Computed values

ordered Ta$_{0.5}$Nb$_{1.5}$VN$_3$ (space group P$\bar{6}$2m) by PET-OMAD-S (machine-learned potential) -> G$_{VRH}$ 203.8 GPa, VRH Young's modulus 499.8 GPa, elastic stiffness constant C$_{11}$ 542.7 GPa, elastic stiffness constant C$_{12}$ 165.2 GPa, elastic stiffness constant C$_{13}$ 155.0 GPa, elastic stiffness constant C$_{33}$ 722.5 GPa
BiSbSe$_2$Te (space group P2/m) by PET-OMat-S+D3(BJ) (machine-learned potential) -> G$_{VRH}$ 18.25 GPa, VRH Young's modulus 46.91 GPa, VRH Poisson's ratio 0.285
ordered Hf$_{0.2}$Zr$_{0.6}$Ti$_{0.2}$N (space group R3m) by PET-MAD-S 1.6 (machine-learned potential) -> G$_{VRH}$ 136.8 GPa, VRH Young's modulus 338.8 GPa, elastic stiffness constant C$_{11}$ 383.1 GPa, elastic stiffness constant C$_{12}$ 111.8 GPa, elastic stiffness constant C$_{13}$ 147.7 GPa, elastic stiffness constant C$_{33}$ 360.9 GPa
ordered Mg$_{0.5}$Hg$_{0.5}$Se$_{0.5}$Te$_{0.5}$ (space group Cm) by DFT-PBE -> G$_{VRH}$ 13.67 GPa, VRH Young's modulus 36.56 GPa
Bi2Sb2SeTe5 (space group Pm) by DFT (LDA) -> G$_{VRH}$ 24.54 GPa, VRH Young's modulus 60.97 GPa, VRH Poisson's ratio 0.242
BiSbAs$_2$O$_8$ (space group Pm) by DFT-PBEsol -> G$_{VRH}$ 26.38 GPa, VRH Young's modulus 65.10 GPa, VRH Poisson's ratio 0.234, speed of sound (longitudinal, polycrystalline) 3.643 km/s, transverse acoustic velocity v$_T$ in polycrystalline form 2.147 km/s, Debye temperature derived from elastic moduli 289.1 K
ordered In$_{0.5}$Al$_{0.5}$P$_{0.5}$Sb$_{0.5}$ (space group P3m1) by PET-OMAD-S (machine-learned potential) -> G$_{VRH}$ 20.48 GPa, VRH Young's modulus 54.73 GPa, elastic stiffness constant C$_{11}$ 78.40 GPa, elastic stiffness constant C$_{12}$ 44.31 GPa, elastic stiffness constant C$_{13}$ 36.12 GPa, elastic stiffness constant C$_{33}$ 115.2 GPa
InGa3PBiSb2 (space group Cm) by PET-OMAD-S (machine-learned potential) -> G$_{VRH}$ 22.85 GPa, VRH Young's modulus 59.37 GPa, highest zone-center phonon frequency of the computed cell 294.5 cm-1, mixing energy relative to InGa$_3$PSb$_3$ and InGa$_3$PBi$_3$ in the R3m structure 3.777 meV atom⁻¹, VRH Poisson's ratio 0.299, speed of sound (longitudinal, polycrystalline) 3.669 km/s
Cd2SO (space group P4/mmm) by MACE-MPA-0 (machine-learned potential) -> G$_{VRH}$ 34.94 GPa, VRH Young's modulus 94.33 GPa, mixing energy relative to CdO and CdS in the Fm$\bar{3}$m structure 164.5 meV atom⁻¹, VRH Poisson's ratio 0.350, speed of sound (longitudinal, polycrystalline) 4.765 km/s, transverse acoustic velocity v$_T$ in polycrystalline form 2.290 km/s
ScBiAl$_2$O$_6$ (space group R3) by MACE-MPA-0 (machine-learned potential) -> G$_{VRH}$ 86.04 GPa, VRH Young's modulus 216.3 GPa, highest zone-center phonon frequency of the computed cell 704.8 cm-1, mixing energy relative to BiAlO$_3$ and ScAlO$_3$ in the R3c structure 36.13 meV atom⁻¹, VRH Poisson's ratio 0.257, speed of sound (longitudinal, polycrystalline) 6.511 km/s
MnCoNi$_2$ (space group Pmmm) by PET-OMat-S (machine-learned potential) (remark: not the ground state) -> G$_{VRH}$ 70.70 GPa, VRH Young's modulus 184.4 GPa
ordered GaSb$_{0.25}$As$_{0.75}$ (space group P$\bar{4}$3m) by PET-OMat-S (machine-learned potential) -> G$_{VRH}$ 35.08 GPa, VRH Young's modulus 86.54 GPa, mixing energy relative to GaSb and GaAs in the F$\bar{4}$3m structure 22.48 meV atom⁻¹, VRH Poisson's ratio 0.234, calculated Vickers hardness (empirical relation) 5.296 GPa, speed of sound (longitudinal, polycrystalline) 4.439 km/s
PdNi$_3$ (space group Pmmn) by PET-OMat-S (machine-learned potential) -> G$_{VRH}$ 58.54 GPa, VRH Young's modulus 158.9 GPa, VRH Poisson's ratio 0.357, speed of sound (longitudinal, polycrystalline) 5.203 km/s, transverse acoustic velocity v$_T$ in polycrystalline form 2.450 km/s, Debye temperature derived from elastic moduli 358.3 K
Cd$_6$Te$_3$SSe$_2$ (space group Cm) by SevenNet-l3i5 (machine-learned potential) -> G$_{VRH}$ 12.53 GPa, VRH Young's modulus 33.92 GPa, highest zone-center phonon frequency of the computed cell 234.1 cm-1, mixing energy relative to Cd$_3$S$_2$Se and Cd$_3$Te$_2$Se in the Cm structure 8.037 meV atom⁻¹, VRH Poisson's ratio 0.354, speed of sound (longitudinal, polycrystalline) 3.222 km/s
Al$_3$N$_2$P (space group Imm2) by DFT-PBE -> G$_{VRH}$ 81.36 GPa, VRH Young's modulus 204.2 GPa, VRH Poisson's ratio 0.255, calculated Vickers hardness (empirical relation) 12.29 GPa, speed of sound (longitudinal, polycrystalline) 9.225 km/s, transverse acoustic velocity v$_T$ in polycrystalline form 5.292 km/s
Ga$_2$Al$_2$BiAs$_3$ (space group Fmm2) by PET-OMat-S (machine-learned potential) -> G$_{VRH}$ 34.42 GPa, VRH Young's modulus 84.92 GPa, highest zone-center phonon frequency of the computed cell 339.9 cm-1, mixing energy relative to GaAlBi$_2$ and GaAlAs$_2$ in the P$\bar{4}$m2 structure 32.95 meV atom⁻¹
Ga$_3$Al$_3$Sb$_2$P$_4$ (space group Cm) by PET-OMAD-S (machine-learned potential) -> G$_{VRH}$ 37.90 GPa, VRH Young's modulus 96.05 GPa, highest zone-center phonon frequency of the computed cell 425.6 cm-1, mixing energy relative to GaAlP$_2$ and GaAlSb$_2$ in the Cm structure 24.33 meV atom⁻¹, VRH Poisson's ratio 0.267, calculated Vickers hardness (empirical relation) 5.723 GPa
beta-Mn$_2$V$_2$O$_7$ (space group C2/m) by MACE-MPA-0 (machine-learned potential) (remark: not the ground state) -> G$_{VRH}$ 31.49 GPa, VRH Young's modulus 85.74 GPa, VRH Poisson's ratio 0.361, speed of sound (longitudinal, polycrystalline) 6.332 km/s, transverse acoustic velocity v$_T$ in polycrystalline form 2.950 km/s, Debye temperature derived from elastic moduli 415.3 K
In$_2$GaSb$_3$ (space group I$\bar{4}$m2) by PET-OMat-S (machine-learned potential) -> G$_{VRH}$ 19.42 GPa, VRH Young's modulus 49.61 GPa, elastic stiffness constant C$_{11}$ 66.47 GPa, elastic stiffness constant C$_{12}$ 15.55 GPa, elastic stiffness constant C$_{13}$ 28.95 GPa, elastic stiffness constant C$_{33}$ 54.09 GPa
LaScSi$_2$O$_7$ (space group C2) by DFT-PBE -> G$_{VRH}$ 55.49 GPa, VRH Young's modulus 146.0 GPa, VRH Poisson's ratio 0.316
ordered Sn$_{0.125}$Ge$_{0.125}$Si$_{0.75}$C (space group Cm) by PET-MAD-S 1.6 (machine-learned potential) -> G$_{VRH}$ 157.5 GPa, VRH Young's modulus 372.1 GPa, highest zone-center phonon frequency of the computed cell 911.6 cm-1, mixing energy relative to SnSi$_3$C$_4$ and GeSi$_3$C$_4$ in the R3m structure 2.654 meV atom⁻¹
antifluorite Mg$_2$Ge by PET-MAD-S 1.6 (machine-learned potential) -> G$_{VRH}$ 45.74 GPa, VRH Young's modulus 107.4 GPa, elastic stiffness constant C$_{11}$ 119.2 GPa, elastic stiffness constant C$_{12}$ 22.90 GPa, elastic stiffness constant C$_{44}$ 44.18 GPa, VRH Poisson's ratio 0.174; vs measured: shear modulus = 46.8 GPa (Voigt average from measured stiffnesses), C11 = 118 GPa (single crystal, 298 K, adiabatic), C12 = 23 GPa, C44 = 46.5 GPa (sound velocities)
Co$_3$RhAg$_2$Cu$_2$ (space group P1) by MACE-MPA-0 (machine-learned potential) -> G$_{VRH}$ 46.55 GPa, VRH Young's modulus 125.7 GPa, highest zone-center phonon frequency of the computed cell 237.3 cm-1, mixing energy relative to Co$_2$AgCu and Rh$_2$AgCu in the Cm structure -17.22 meV atom⁻¹, VRH Poisson's ratio 0.350, speed of sound (longitudinal, polycrystalline) 4.593 km/s
In$_2$Ga$_4$P$_3$As$_3$ (space group P1) by PET-OMat-S (machine-learned potential) -> G$_{VRH}$ 36.08 GPa, VRH Young's modulus 90.43 GPa, VRH Poisson's ratio 0.253, calculated Vickers hardness (empirical relation) 5.449 GPa, speed of sound (longitudinal, polycrystalline) 4.794 km/s, transverse acoustic velocity v$_T$ in polycrystalline form 2.756 km/s
Sn$_2$PtS$_4$Se$_2$ (space group P3m1) by PET-OMat-S+D3(BJ) (machine-learned potential) -> G$_{VRH}$ 25.59 GPa, VRH Young's modulus 64.58 GPa, elastic stiffness constant C$_{11}$ 136.6 GPa, elastic stiffness constant C$_{12}$ 44.36 GPa, elastic stiffness constant C$_{13}$ 23.14 GPa, elastic stiffness constant C$_{33}$ 38.33 GPa
Hf$_3$Ta$_9$In$_{10}$ (space group C2/m) by SevenNet-0 (machine-learned potential) -> G$_{VRH}$ 33.41 GPa, VRH Young's modulus 91.89 GPa, highest zone-center phonon frequency of the computed cell 206.3 cm-1, mixing energy relative to Ta$_6$In$_5$ and Hf$_6$In$_5$ in the P63/mmc structure 1.172 meV atom⁻¹
TaNb (space group Pm-3m) by SevenNet-l3i5 (machine-learned potential) -> G$_{VRH}$ 10.43 GPa, VRH Young's modulus 30.73 GPa, elastic stiffness constant C$_{11}$ 230.6 GPa, elastic stiffness constant C$_{12}$ 161.9 GPa, elastic stiffness constant C$_{44}$ 3.29 GPa, VRH Poisson's ratio 0.472
Sn$_6$Ge$_3$PbSi$_2$ (space group C2) by GFN1-xTB (tight binding) -> G$_{VRH}$ 19.12 GPa, VRH Young's modulus 51.13 GPa, highest zone-center phonon frequency of the computed cell 340.4 cm-1
ordered Mg$_{0.25}$Cd$_{0.25}$Zn$_{0.5}$O (space group Pm) by DFT-PBEsol -> G$_{VRH}$ 32.92 GPa, VRH Young's modulus 90.86 GPa
Si2COS (space group Cc) by MACE-MPA-0 (machine-learned potential) -> G$_{VRH}$ 40.78 GPa, VRH Young's modulus 95.94 GPa, highest zone-center phonon frequency of the computed cell 856.3 cm-1, VRH Poisson's ratio 0.176, speed of sound (longitudinal, polycrystalline) 6.547 km/s, transverse acoustic velocity v$_T$ in polycrystalline form 4.104 km/s
SnZnSe$_2$ (space group R3m) by SevenNet-l3i5+D3(BJ) (machine-learned potential) -> G$_{VRH}$ 9.19 GPa, VRH Young's modulus 25.05 GPa, elastic stiffness constant C$_{11}$ 58.40 GPa, elastic stiffness constant C$_{12}$ 27.04 GPa, elastic stiffness constant C$_{13}$ 21.53 GPa, elastic stiffness constant C$_{33}$ 32.69 GPa
InGa$_5$As$_2$P$_4$ (space group P1) by GFN1-xTB (tight binding) -> G$_{VRH}$ 33.81 GPa, VRH Young's modulus 86.95 GPa, highest zone-center phonon frequency of the computed cell 344.5 cm-1, mixing energy relative to Ga$_3$AsP$_2$ and In$_3$AsP$_2$ in the Cmc21 structure -91.38 meV atom⁻¹, VRH Poisson's ratio 0.286, calculated Vickers hardness (empirical relation) 5.105 GPa